Simulation summary

Compound & Space group & Theory & Result & observed \\
\hline
cervantite (SbO2) & - & RPBE & cell length a 5.635 Å; lattice parameter b 4.965 Å; lattice parameter c 12.108 Å & a = 5.436, b = 4.81, c = 11.76 Å (diffraction, on the paper's own axes) \\
half-Heusler TiNiSn & - & vdW-DF-cx & compressional wave velocity v_p 5.64 km/s; transverse sound velocity v_t 3.15 km/s; Debye temperature (Θ_D) 406 K & Debye temperature 417 K (calorimetric, low-temperature specific heat) \\
zincblende ZnS & - & r2SCAN+rVV10 & cohesive energy 3.35 eV atom⁻¹ & cohesive energy 609 kJ/mol (zinc blende) \\
cubic Au1 Er1 & #221 & HSE06+D3 & volume per atom 21 Å³/atom & volume 22.08 Å³/atom (diffraction) \\